Ge₅Si₃ (P3m1), +3.6% uniaxial strain parallel to [1-100] / GFN1-xTB (tight binding) / volume: 23.8 Å³/atom
CrSrGe₂O₇ (Cmcm) / r2SCAN / largest spin moment on one atom: 2.040 μB
NaAlH4 (I-4m2) / MACE-MPA-0 (machine-learned potential) / formation energy: -0.14 eV/atom [experiment: NaAlH4 (I41/a): formation enthalpy -113 kJ/mol]
WSe2, sheet, +1% biaxial strain in its plane / r2SCAN+rVV10 / hole mass (harmonic mean over directions): 0.405 m_e / energy relative to the unstrained cell: 2.946 meV/atom / mean in-plane stress, positive in tension: 1.517 N/m